Experiment gives AgTlO2 (R-3m) a = 3.568, c = 18.818 Å (3-layer polytype, powder). According to DFT-r2SCAN, rhombohedral AgTlO<sub>2</sub> in R-3m has a cell parameter a of 3.427 Å and a c-axis length of 19.20 Å.
At the SevenNet-l3i5 (machine-learned potential) level, a (0 1 0)-oriented monoclinic Al<sub>2</sub>Si<sub>2</sub>O<sub>7</sub> surface in P2<sub>1</sub>/c (14.0 Å film) shows a specific surface energy of 1.04 J/m^2.
According to DFT-HSE06, K2PdH6 in Fm-3m has a bulk modulus B<sub>0</sub> of 16 GPa.
According to HISS, tetragonal Rh<sub>5</sub>Ni<sub>4</sub> in I4/mmm has a calculated energy band gap of 0.00 eV.
According to DFT-r2SCAN, a v<sub>Y</sub><sup>0</sup> center (next to 1 P, 2 Sb and 3 Te) in rhombohedral Y<sub>8</sub>Sb<sub>3</sub>PTe<sub>4</sub> in R-3m (32-atom cell, from the pure elements) has an E<sub>form</sub> of 2.04 eV.
According to DFT-r2SCAN, a Ga<sub>Sb</sub> center in trigonal Zr<sub>6</sub>PtSb<sub>2</sub> in P31m (1 in 12) has a cell parameter a of 7.842 Å, a c-axis length of 3.700 Å, an average distance from the dopant site to its 9 nearest neighbors of 2.960 Å and a lattice volume change on a per-atom basis of -0.491 %.
According to DFT-r2SCAN, triclinic Ga<sub>3</sub>PAsSb in P1 has a cell parameter a of 4.054 Å, a lattice parameter b of 6.683 Å and a c-axis length of 10.73 Å.
According to DFT-HSE06, a P<sub>Se</sub> center (site 3 of 4) in monoclinic Cd<sub>2</sub>HgSe<sub>2</sub>Te in Cm (1 in 12) (remark: doubtful: it includes the strain energy of another functional's geometry) has a ΔE<sub>sub</sub> of 2.26 eV.
At the BEEF-vdW level, cubic Pu<sub>4</sub>BiSb<sub>3</sub> in Pm-3m shows a calculated energy band gap of 0.00 eV.
According to PBEsol+DMFT, a Ge<sub>Si</sub> center in orthorhombic Ti<sub>3</sub>SiO in Cmcm (1 in 6) has a largest local d moment surviving at long times in the paramagnet of 0.121 μ_B and a largest equal-time local magnetic moment of any d shell of 1.616 μ_B.
According to DFT-PBEsol, orthorhombic BaCu<sub>2</sub>Ga<sub>5</sub> in Immm has a lowest optical phonon frequency at Γ (imaginary shown as negative) of 64.46 cm⁻¹.
According to DFT (LDA), the (11-20) surface of InSnSb in P63mc (6.4 Å film) has an electronic density of states near the Fermi level (within about 0.2 eV) of 0.152 states/eV per atom.
At the BEEF-vdW level, Nb2MoZn in P4/mmm shows an electronic density of states near the Fermi level (within about 0.4 eV) of 0.603 states/eV per atom.
According to DFT-r2SCAN, Ga substituting for Si in WCoGe2Si2 in P4/mmm (25% Ga) has an electronic density of states near the Fermi level (within about 0.4 eV) of 0.229 states/eV per atom.
According to vdW-DF2, a Ti<sub>Hf</sub><sup>0</sup> center (site 2 of 2) in orthorhombic Hf<sub>2</sub>TiVO<sub>8</sub> in Pmmm (36-atom cell, from the pure elements) (remark: doubtful: it includes the strain energy of another functional's geometry) has an E<sub>form</sub> of 0.91 eV.
At the HSE12 level, a (0 1 0)-oriented monoclinic Ba<sub>2</sub>AlSiP surface in P2<sub>1</sub>/m (4.3 Å film) shows a calculated energy band gap of 0.93 eV.
According to DFT-r2SCAN, a Pt<sub>Ir</sub> center in tetragonal MgIrZn<sub>2</sub> in I4/mmm (1 in 9) has a cell parameter a of 3.809 Å, a c-axis length of 7.908 Å, an average distance from the dopant site to its 12 nearest neighbors of 2.748 Å and a lattice volume change on a per-atom basis of 0.320 %.
At the rVV10 level, rhombohedral HfZrVSe<sub>6</sub> in R3 shows a formation energy per atom of -1.03 eV/atom.
According to DFT-HSE06, the (010) surface of La2NiPtO6 in P21/c (11.3 Å film) has a total magnetic moment per atom of 0.10 Bohr magnetons per atom.
According to DFT-r2SCAN, a Sn<sub>As</sub> center in tetragonal CuCoAs in P4/nmm (1 in 8) (remark: doubtful) has a spin polarization near E<sub>F</sub> of 17.21 %, a cell spin magnetic moment of 2.935 μ_B and a maximum spin magnetic moment on a single atom of 0.424 μ_B.
According to DFT-HSE06, trigonal Pb<sub>3</sub>Se<sub>2</sub>Te in P-3m1 has a calculated direct gap E<sub>g</sub>,dir of 0.943 eV.
At the DFT-PBEsol level, a Sb<sub>Se</sub> center in rhombohedral CsHSe in R3m (1 in 16) shows a ΔE<sub>sub</sub> of 2.54 eV.
At the DFT-PBEsol level, a W<sub>Mg</sub> center in tetragonal MgAl<sub>2</sub>O<sub>4</sub> (magnesium aluminium oxide) in I4<sub>1</sub>/amd (1 in 4) shows a ΔE<sub>sub</sub> of 9.48 eV.
At the HSE12s level, an In<sub>Mo</sub> center in monoclinic ordered W<sub>0.5</sub>Mo<sub>0.5</sub>O<sub>2</sub> in C2/m (1 in 6) shows an electronic density of states near the Fermi level (within about 0.4 eV) of 0.155 states/eV per atom.